Computed values

1. TiAsH in F-43m: MS2 formation energy from the elements 0.03 eV/atom
2. Ti2InN in P63/mmc: optB86b-vdW formation energy from the elements -1.20 eV/atom
3. Sr2CAs2ClBr in Cm: DFT (LDA) formation energy from the elements -1.01 eV/atom
4. InYN₂ in I-42d: MACE-MPA-0 (machine-learned potential) formation energy from the elements -0.69 eV/atom
5. Rh₆ZrSc in P4/mmm: DFT (PBEsol) formation energy from the elements -0.64 eV/atom
6. Zn₄AuAg₅ in C2: hybrid DFT (HSE06) formation energy from the elements -0.09 eV/atom
7. Ga₄AsSb₃ in Amm2: MS-PBEl formation energy from the elements -0.16 eV/atom
8. ZnZr₃Hf₂ in P4/mmm: DFT (r2SCAN) formation energy from the elements -0.07 eV/atom
9. Pb2ClF5 in I4mm: DFT (PBEsol) formation energy from the elements -1.87 eV/atom
10. SnAlTi₄C₂ in P-6m2: DFT (LDA) formation energy from the elements -0.79 eV/atom
11. MnGeF6 in P-1: vdW-DF2 (remark: doubtful: it includes the strain energy of another functional's geometry) formation energy from the elements -2.55 eV/atom
12. TiNbSe4 in P2/m: DFT (LDA) (remark: doubtful: it includes the strain energy of another functional's geometry) formation energy from the elements -0.98 eV/atom
13. Ga₂Pd₂LuBa in P-3m1: optB88-vdW formation energy from the elements -0.78 eV/atom
14. beta-NaS: DFT (r2SCAN) formation energy from the elements -1.03 eV/atom [experimental value: formation enthalpy -398 kJ/mol for Na2S2 (powder, 298.15 K, experimental value quoted from the National Bureau of Standards tables)]
15. ZrTi2PtO in I4/mcm: LAK (remark: doubtful: it includes the strain energy of another functional's geometry) formation energy from the elements -1.63 eV/atom
16. SnLi₂MgSSe₃ in Cm: DFT (r2SCAN) formation energy from the elements -1.13 eV/atom
17. SrAu2GaSn in Imm2: optB88-vdW formation energy from the elements -0.53 eV/atom
18. AgHg2InSe4 in I-42m: DFT (PBEsol) formation energy from the elements -0.29 eV/atom
19. K₃H₂F in P-3m1: vdW-DF-cx formation energy from the elements -1.23 eV/atom
20. SnRbH in P2₁/m: hybrid DFT (HSE06) formation energy from the elements -0.20 eV/atom
21. AlSbO₄ in P2/c: SevenNet-l3i5 (machine-learned potential) formation energy from the elements -2.08 eV/atom
22. Zn₂Mg₂Se₃Te in Cm: DFT (PBEsol) formation energy from the elements -0.74 eV/atom
23. Au2CdSnTe4 in I-42m: PET-OMat-S (machine-learned potential) formation energy from the elements -0.19 eV/atom
24. L12 Pd₃Pt: RPA@r²SCAN formation energy from the elements -0.03 eV/atom
25. AlSiO₃ in P-31m: r²SCAN+D3(BJ)-ATM formation energy from the elements -2.79 eV/atom
26. GaLuCsF₇ in Amm2: TPSS (remark: doubtful: it includes the strain energy of another functional's geometry) formation energy from the elements -3.18 eV/atom
27. LiK₄I₅ in R-3m: DFT (r2SCAN) formation energy from the elements -1.74 eV/atom
28. MoW₃Se₂Te₆ in P3m1: rVV10 formation energy from the elements -0.12 eV/atom
29. PbSnSr₆NF in F-43m: hybrid DFT (HSE06) formation energy from the elements -1.21 eV/atom
30. GaCuRu in P4/nmm: MS-B86bl formation energy from the elements -0.14 eV/atom
31. BiMg₂N in R-3m: r²SCAN+SOC formation energy from the elements -0.61 eV/atom
32. AlZnPt₂Sr in I-4m2: rev-vdW-DF2 formation energy from the elements -0.83 eV/atom